With optPBE-vdW, we obtain for Cl2PoTe (space group C2/m) a V/N of 31.4 Å³/atom.
With DFT-r2SCAN, we obtain for NbNi2Si2 (space group I4/mmm) (remark: without LO-TO splitting) a top zone-centre optical mode of 549 cm⁻¹.
Calculations on Nb5Ta (space group Cmmm) with RPA@r²SCAN (remark: doubtful: it includes the strain energy of another functional's geometry) yield a ΔEf of 0.01 eV per atom.
Calculations on NiAu2Sn2 (space group P-6m2) with PET-OMat-S (machine-learned potential) yield a Voigt–Reuss–Hill shear modulus of 18.94 GPa, an E_VRH of 53.14 GPa, a single-crystal elastic constant C11 of 115.0 GPa, a single-crystal elastic constant C12 of 78.61 GPa, a single-crystal elastic constant C13 of 72.59 GPa and a single-crystal elastic constant C33 of 145.6 GPa.
With HSE06+BSE, we obtain for KAuF6 (space group R-3) a lowest direct exciton binding energy of 4.151 eV and a photon energy of the first optically allowed exciton resonance of 3.182 eV.
Calculations on Hf2SSeTe2 (space group Imm2) with DFT-HSE06 yield a density of states within about 0.2 eV of the Fermi energy of 0.069 states/eV per atom.
Calculations on MoN3Y (space group Ama2) with DFT-r2SCAN yield a low-frequency dielectric constant of 24.3.
Calculations on AgBa2Br6Na (space group R3) (under an applied pressure of 2 GPa) with DFT-r2SCAN (remark: without LO-TO splitting) yield a top zone-centre optical mode of 221 cm⁻¹.
With PBEsol+U, we obtain for BaVSbO6 (space group P312) a direction-averaged hole mass mh (harmonic mean) of 1.881 m₀.
Calculations on Sn2Ge5C (space group Cmm2) with DFT (LDA) yield a density of states within about 0.2 eV of the Fermi energy of 0.094 states/eV per atom.
With r²SCAN+rVV10, we obtain for MgNi2P2Y (space group P-3m1) a density of states within about 0.2 eV of the Fermi energy of 0.382 states/eV per atom.
With DFT (LDA), we obtain for As2Ge2Te5 (space group P-3m1) a V/N of 26.1 Å³/atom.
Calculations on AuCu2SbS4 (space group I-42m) (-1% uniaxial strain along [001]) with DFT-r2SCAN yield an average transverse strain of 0.402 %.
With r²SCANh, we obtain for As5B2In3 (space group Imm2) a calculated energy band gap of 0.66 eV.
Calculations on Zr2TiCu (space group P4/mmm) (+3% biaxial strain in the (100) plane, other dimensions held) with SCAN yield a density of states within about 0.2 eV of the Fermi energy of 0.822 states/eV per atom and an average vF of 2.694 10⁵ m/s.
With DFT-PBEsol, we obtain for Co4NiTa (space group F-43m) a bulk elastic modulus of 242 GPa.
When SrTiO3 (Pm-3m) is measured, the volume is 11.91 Å³/atom (diffraction). Calculations on cubic strontium titanium trioxide with rigid-ion Morse (force field) yield a V/N of 12.1 Å³/atom.
With r²SCAN+rVV10, we obtain for NiPtV (space group P-6m2) a V/N of 12.8 Å³/atom.
Calculations on SnGeTe (space group P4/nmm) with DFT-PBEsol yield a V/N of 25.5 Å³/atom.
Calculations on GePtZr (space group F-43m) with LDA (VWN) yield a direction-averaged hole mass mh (harmonic mean) of 0.374 m₀.
With DFT-r2SCAN, we obtain for MoPt2Ta (space group Pmmm) an electron-phonon coupling parameter of 0.627 and a 300 K electron mean free path of 5.612 nm.
Calculations on BeCuP (space group P6_3mc) with DFT-PBEsol yield a lowest optical phonon frequency at Γ (imaginary shown as negative) of 37.78 cm⁻¹.
Calculations on HfLaP2 (space group R-3m) with PET-MAD-S 1.6 (machine-learned potential) yield a Voigt–Reuss–Hill shear modulus of 65.32 GPa, an E_VRH of 160.4 GPa, a single-crystal elastic constant C11 of 174.0 GPa, a single-crystal elastic constant C12 of 43.20 GPa, a single-crystal elastic constant C13 of 70.59 GPa and a single-crystal elastic constant C33 of 168.7 GPa.
Calculations on As3SbSn2Zn2 (space group C2) (under biaxial strain of -1.6% in the (001) plane) with DFT-PBEsol (remark: without LO-TO splitting) yield a top zone-centre optical mode of 240 cm⁻¹.
With r²SCAN0, we obtain for AsGaIn2P2 (space group Imm2) a calculated minimum direct energy gap of 2.152 eV.
With DFT-r2SCAN, we obtain for Cd4SSe2Te (space group R3m) (lattice fixed to that of Hg4SSe2Te) (remark: without LO-TO splitting) a top zone-centre optical mode of 263 cm⁻¹.
Calculations on Cl5K2Sc (space group P4/mmm) with HSE06+BSE yield a lowest direct exciton binding energy of 1.682 eV, a photon energy of the first optically allowed exciton resonance of 3.455 eV and a refractive index at 589 nm including excitonic effects of 1.806.
With DFT-HSE06, we obtain for Lu3OZr (space group Pm-3m) (remark: doubtful: it includes the strain energy of another functional's geometry) a ΔEf of -1.03 eV per atom.
Calculations on Ca2Zn4S2TeSe3 (space group C2) with DFT-PBEsol yield a V/N of 25.7 Å³/atom.
With DFT-r2SCAN, we obtain for ordered Mg0.25Cd0.25Zn0.5 (space group Cmmm) a density of states within about 0.2 eV of the Fermi energy of 0.325 states/eV per atom, a Drude ħω_p (rms average over x, y and z) of 9.650 eV and a directionally averaged resistivity–mean free path product of 7.524 10⁻¹⁶ Ω m².
With DFT-r2SCAN, we obtain for Sr2Al3Sn (space group R-3m) a ΔEf of -0.37 eV per atom.
With SevenNet-l3i5 (machine-learned potential), we obtain for AlMo3 (space group Cmcm) a bulk elastic modulus of 223 GPa.